Calculated properties

formula & symmetry & system & functional & result & measured \\
\hline
LiCu2NiS4 & I-42m & - & DFT (r2SCAN) & ΔE_f -0.46 eV/atom & - \\
triclinic KNa₅Nb₂O₈ & P1, triclinic & - & DFT (r2SCAN) & theoretical density 2.92 g cm⁻³; E_hull (compound itself excluded from the hull) 50 meV atom⁻¹; atomization energy per atom 4.99 eV/atom & - \\
cubic CsNiCl₃ (caesium nickel chloride) & Pm-3m, cubic & - & r²SCAN+U & ΔE_f -1.51 eV/atom & - \\
V2Fe3IrBe2 & Pn-3m & - & DFT (r2SCAN) & ΔE_f -0.19 eV/atom & - \\
orthorhombic AgCuS (copper silver sulfide) & Cmcm, orthorhombic & - & DFT (r2SCAN) & theoretical density 6.14 g cm⁻³; E_hull (compound itself excluded from the hull) 12 meV atom⁻¹; atomization energy per atom 3.42 eV/atom & density 6.26 g/cm³ (stromeyerite, calculated from X-ray cell) \\
tetragonal FeRh₄Al₃ & I4/mmm, tetragonal & - & DFT (r2SCAN) & theoretical density 8.61 g cm⁻³; E_hull (compound itself excluded from the hull) 2 meV atom⁻¹; atomization energy per atom 5.59 eV/atom; total DOS at the Fermi energy 0.24 per eV per atom & - \\
tetragonal GdCu₂Br₅ & P4/m, tetragonal & - & the learned potential PET-OMATPES, at its own relaxed structure and not DFT's & equilibrium volume predicted by a machine-learned interatomic potential 28.33 Å³ per atom; formation energy ΔE_f with structures relaxed and evaluated by a machine-learned interatomic potential -1.208 eV/atom; MLIP energy above competing phases (MLIP-relaxed structures) 54 meV atom⁻¹ & - \\
monoclinic Mn₂NbO₃F₃ & P2₁, monoclinic & - & r²SCAN+U & magnetic moment per atom 0.00 μB per atom & - \\
CaMn2Br6 & Pnnm & - & r²SCAN+U+rVV10 & theoretical density 4.13 g cm⁻³; E_hull (compound itself excluded from the hull) 39 meV atom⁻¹ & - \\
rhombohedral NiGe(BO₃)₂ & R-3, rhombohedral & - & r²SCAN+U & atomic volume 8.6 Å³ per atom & - \\
A-type Y2O3 & P-3m1 & - & DFT (r2SCAN) & compression modulus 152 GPa & Y2O3 (C-type cubic bixbyite, Ia-3): bulk modulus 147 GPa (powder, high-pressure XRD) \\
triclinic CsSnVSe₄ & P-1, triclinic & - & r²SCAN+rVV10 & theoretical density 4.53 g cm⁻³; atomization energy per atom 3.73 eV/atom & - \\
Cs2PdF6 & Fm-3m & - & DFT (r2SCAN) & theoretical density 4.42 g cm⁻³; atomization energy per atom 3.55 eV/atom & - \\
tetragonal MnCuP & P4/nmm, tetragonal & - & HSE06+D3 & theoretical density 6.11 g cm⁻³ & - \\
Re2Ni3Ge & P-3m1 & - & DFT (r2SCAN) & calculated energy band gap 0.00 eV & - \\
tetragonal CrO (chromous oxide) & P4₂/mmc, tetragonal & - & r²SCAN+U & magnetic energy difference ΔE = E_other − E_FM (lowest-energy other order) -275 meV per magnetic atom & - \\
hexagonal PF₃ (phosphorus(III) fluoride) & P6₃mc, hexagonal & - & r²SCAN+D4 & atomic volume 17.2 Å³ per atom & - \\
orthorhombic Li₉GeAsS & Imm2, orthorhombic & - & hybrid DFT (HSE06) & calculated energy band gap 0.49 eV & - \\
orthorhombic ZnIn₂S₄ (indium zinc sulfide) & Pbam, orthorhombic & - & DFT (PBE) & magnetic moment per atom 0.00 μB per atom & - \\
LuOBr & R-3m & - & r²SCAN+rVV10 & magnetic moment per atom 0.00 μB per atom & - \\
Cr2VO3(OH)3 & P212121 & - & r²SCAN+U+rVV10 & maximum local moment m_max 2.47 Bohr magnetons; J_s 0.00 T; magnetic energy difference ΔE = E_other − E_FM (lowest-energy other order) -4 meV per magnetic atom & - \\
orthorhombic Ta₃Co₂SiB₂ & Cmcm, orthorhombic & - & DFT (PBE) & calculated energy band gap 0.00 eV & - \\
orthorhombic SrNi₃Cu₂Sb₃ & Cmcm, orthorhombic & - & DFT (r2SCAN) & atomic volume 18.5 Å³ per atom & - \\
NaSnP & P63mc & - & hybrid DFT (HSE06) & calculated energy band gap 1.04 eV & optical gap 0.95 eV (from a Tauc plot for an indirect gap, at an unstated temperature, by diffuse reflectance) \\
orthorhombic BaGeOS₂ & P2₁2₁2₁, orthorhombic & - & DFT (PBE) & theoretical density 3.63 g cm⁻³; E_hull (compound itself excluded from the hull) -14 meV atom⁻¹; atomization energy per atom 4.52 eV/atom & density 3.848 g/cm³ (orthorhombic, calculated from X-ray cell) \\
rhombohedral SrLaCoFeO₆ & R3, rhombohedral & - & r²SCAN+U & magnetic moment per atom 0.60 μB per atom & - \\
monoclinic FeCr₃O₄(OH)₄ & Cm, monoclinic & - & DFT (r2SCAN) & calculated energy band gap 1.07 eV & - \\
CsHg2Cl5 & C2/m & - & an optimally tuned hybrid with spin-orbit coupling & calculated energy band gap 5.02 eV & - \\
CoIr2Pd2 & P-3m1 & - & DFT (r2SCAN) & magnetic moment per atom 0.00 μB per atom & - \\
orthorhombic BaPd₅Ge₃ & Cmcm, orthorhombic & spin polarization neglected & DFT (r2SCAN) & ΔE_f -0.65 eV/atom & - \\
Rb3Cr4F12 & R-3m & - & r²SCAN+U fit to orders, Monte Carlo & Curie temperature T_C by total-energy mapping 108 K & - \\
cubic KSrCeBiO₆ & F-43m, cubic & - & DFT (r2SCAN) & electronic contribution to the dielectric constant from r2SCAN 4.77 & - \\